We ran SevenNet-0+D3(BJ) (machine-learned potential) on Sc2AlInN4 in I-4m2 (1 + 1 superlattice) and found that its ΔHf is -1.29 eV per atom.
We ran SevenNet-l3i5 (machine-learned potential) on CuPt-ordered GaAlAs2 and found that its atomic volume is 23.7 Å^3/atom.
When orthorhombic ZrSnSi4C2Ge4 in Pmm2 ((2+2) SL) is calculated with DFT-PBEsol, the atomic volume is 18.7 Å^3/atom.
When monoclinic AgCuNiSn in Pm is calculated with DFT-PBEsol, the ΔHf is 0.01 eV per atom.
We ran DFT (r2SCAN) on chalcopyrite ZnGeAs2 and found that its atomic volume is 22.5 Å^3/atom. Experimentally, ZnGeAs2 (I-42d) has a volume of 22.40 Å³/atom (diffraction).
We ran PBE+D3(BJ) on a free-standing 2D crystal of MoTe2 (two monolayers in the same orientation, tellurium above tellurium) and found that its ionisation energy is 4.81 eV.
We ran PW91+SOC on W2SiGe in Pmm2 and found that its electronic density of states near the Fermi level (within about 0.4 eV) is 0.354 states/eV per atom.
When trigonal ScInO3 in P3m1 ((1+1) SL) is calculated with DFT-PBEsol, the electron effective mass m* is 0.34 m_0.
When monoclinic Sn2S2SeTe in Pm is calculated with DFT-PBEsol, the mass density is 5.484 g/cm^3, the average nearest-neighbor distance is 2.670 Å, the b-axis length is 3.754 Å, the c lattice constant is 6.606 Å, the conventional unit cell angle β is 90.04 ° and the average distance from Sn to its 6 nearest neighbors is 2.706 Å.
When tetragonal Li2Ag4SnGe in P4/mmm ((1+1) SL) is calculated with RPBE, the electronic density of states near the Fermi level (within about 0.4 eV) is 0.229 states/eV per atom.
We ran rev-vdW-DF2 on trigonal TiReS2TeSe in P3m1 ((2+2) SL) and found that its electronic density of states near the Fermi level (within about 0.4 eV) is 0.770 states/eV per atom.
When hexagonal Hf2MoWN4 in P-6m2 ((2+2) SL) is calculated with DFT-PBE, the electronic density of states near the Fermi level (within about 0.4 eV) is 0.447 states/eV per atom.
We ran PET-OMat-S (machine-learned potential) on rhombohedral HfTaCN in R3m and found that its atomic volume is 11.5 Å^3/atom.
We ran rev-vdW-DF2 on cubic ScN and found that its aggregate compressional wave velocity VP is 9.925 km s⁻¹, its polycrystalline transverse sound velocity is 6.149 km s⁻¹ and its θD from elastic constants is 898.5 K. When it is measured, the Debye temperature is 721 K.
When CuPt-ordered In2AsSb is calculated with revTPSS, the calculated electronic band gap is 0.00 eV. In experiments on InAs0.50Sb0.50 (alloy, zinc blende, F-43m), the band gap is 0.11 eV (film, 5 K, magneto-infrared transmission).
We ran MACE-MPA-0 (machine-learned potential) on monoclinic WMoP2Sb2 in Cm and found that its ΔHf is -0.06 eV per atom.
We ran PBE+D3(BJ) on a sheet of MoSeTe (two layers, parallel, Se over a hollow) (remark: doubtful) and found that its E_vac − E_CBM is 3.41 eV.
We ran DFT-PBE on monoclinic Au3CuSn4 in P2/m and found that its calculated electronic band gap is 0.00 eV.
We ran PET-OMAD-S (machine-learned potential) on orthorhombic VNbAsP in Imm2 and found that its atomic volume is 15.1 Å^3/atom.
When ZrSnS3Te in P2 (2 + 2 superlattice) is calculated with AM05 (remark: doubtful: it includes the strain energy of another functional's geometry), the ΔHf is -0.58 eV per atom.
We ran DFT-PBEsol on tetragonal Li4Ag2BiSb in P-4m2 ((2+2) SL) and found that its atomic volume is 18.3 Å^3/atom.
We ran revTPSS on Ta4MoWCo2 in P4/mmm (1 + 1 superlattice) and found that its net magnetic moment μ is 0.26 Bohr magnetons per atom.
We ran PBE+D3(BJ) on a free-standing 2D crystal of NbS2 (bilayer, parallel stacking, S above subsurface S) and found that its work function is 5.39 eV.
We ran WC on orthorhombic NbMoNi6 in Pmm2 ((1+1) SL) and found that its electronic density of states near the Fermi level (within about 0.4 eV) is 0.767 states/eV per atom.